When MgHfO3 in R3c is calculated with hybrid DFT (HSE06), the calculated smallest direct band-gap energy Eg,dir is 6.94 eV.
When Hf₄Sb₂Te₃S₈ in P3 is calculated with hybrid DFT (HSE06), the calculated smallest direct band-gap energy Eg,dir is 0.52 eV and the calculated band gap with SOC is 0.27 eV.
We ran HSE06+D3 on PtSeO₃ in C2/m and found that its calculated smallest direct band-gap energy Eg,dir is 2.55 eV and its density is 7.33 g/cm^3.
We ran hybrid DFT (HSE06) on Zn₄PS₂Br in Pmn2₁ and found that its calculated smallest direct band-gap energy Eg,dir is 2.75 eV and its density is 4.15 g/cm^3.
We ran hybrid DFT (HSE06) on hafnium titanium oxide (HfTi₂O₆) in P321 and found that its calculated smallest direct band-gap energy Eg,dir is 4.48 eV.
We ran hybrid DFT (HSE06) on copper(I) perrhenate in Pnma and found that its calculated smallest direct band-gap energy Eg,dir is 1.87 eV and its calculated band gap with SOC is 1.78 eV.
We ran hybrid DFT (HSE06) on NbCu₃Po₄ in P4̄3m and found that its calculated smallest direct band-gap energy Eg,dir is 1.75 eV and its calculated band gap with SOC is 0.86 eV.
We ran hybrid DFT (HSE06) on SnB4O7 in Pmn21 and found that its calculated smallest direct band-gap energy Eg,dir is 5.44 eV and its calculated band gap with SOC is 4.75 eV.
We ran hybrid DFT (HSE06) on manganese iron aluminum silicide (Mn₂FeAl₄Si₂) in I4/mmm and found that its calculated smallest direct band-gap energy Eg,dir is 1.87 eV.
When lithium scandium oxide in I4₁/amd is calculated with hybrid DFT (HSE06), the calculated smallest direct band-gap energy Eg,dir is 5.86 eV and the density is 3.43 g/cm^3.
We ran hybrid DFT (HSE06) on NaSr₅GeSe₅ in Pm and found that its calculated smallest direct band-gap energy Eg,dir is 2.11 eV and its calculated band gap with SOC is 2.04 eV.
When yttrium gold antimonide (Y₃Au₃Sb₄) in I4̄3d is calculated with hybrid DFT (HSE06), the calculated smallest direct band-gap energy Eg,dir is 1.11 eV.
We ran HSE06+D3 on cadmium aluminum telluride (Cd₂Al₂Te₅) in C2 and found that its calculated smallest direct band-gap energy Eg,dir is 2.43 eV, its calculated band gap with SOC is 2.19 eV, its density is 5.44 g/cm^3 and its decomposition energy (negative if stable) is 14 meV atom⁻¹.
When scheelite-type calcium molybdenum oxide in I4₁/a is calculated with hybrid DFT (HSE06), the calculated smallest direct band-gap energy Eg,dir is 5.07 eV, the density is 4.22 g/cm^3 and the decomposition energy (negative if stable) is -148 meV atom⁻¹. Measurements on it find a band gap of 4.76 eV (single crystal, optical absorption edge) and a density of 4.255 g/cm³ (tetragonal, X-ray density).
We ran hybrid DFT (HSE06) on Gd8Y4Al17Si3O45N3 in P1 and found that its calculated smallest direct band-gap energy Eg,dir is 4.12 eV and its calculated band gap with SOC is 4.11 eV.
When silver magnesium aluminum sulfide (AgMgAlS₃) in Cc is calculated with hybrid DFT (HSE06), the calculated smallest direct band-gap energy Eg,dir is 3.58 eV.